* Bi$_2$Hf$_4$NbOs (I4/mcm, No. 140): r2SCAN V/N 21.5 A^3/atom
* CsO$_4$Re (Cmc2$_1$, No. 36): PBE0 V/N 22.9 A^3/atom
* Co$_2$InP (Pmmn, No. 59): r2SCAN V/N 13.8 A^3/atom
* Li$_8$Na$_4$PSn$_3$ (Pm$\bar{3}$m, No. 221): r2SCAN V/N 19.1 A^3/atom
* BF$_7$S (P2$_1$3, No. 198): r2SCAN+rVV10 V/N 18.6 A^3/atom [lab value: BF7S (Pnma): volume = 13.77 Å³/atom (diffraction)]
* SeTl (R$\bar{3}$m, No. 166): rev-vdW-DF2 V/N 32.0 A^3/atom [lab value: SeTl (I4/mcm): volume = 28.02 Å³/atom (diffraction)]
* CaScHg2 (Fm-3m): r2SCAN V/N 23.6 A^3/atom
* As$_4$HgSi$_2$Zn (P222$_1$, No. 17): HSEsol V/N 22.2 A^3/atom
* Co$_8$Fe$_3$Si$_4$Ti (Pm$\bar{3}$m, No. 221): r2SCAN V/N 11.1 A^3/atom
* InRbTe$_2$ (I4/mcm, No. 140): rev-vdW-DF2 V/N 36.1 A^3/atom
* LiAl7 (P4/mmm): r2SCAN V/N 16.0 A^3/atom
* CsLuMg$_6$S$_8$ (R$\bar{3}$m, No. 166): HSE06 V/N 24.1 A^3/atom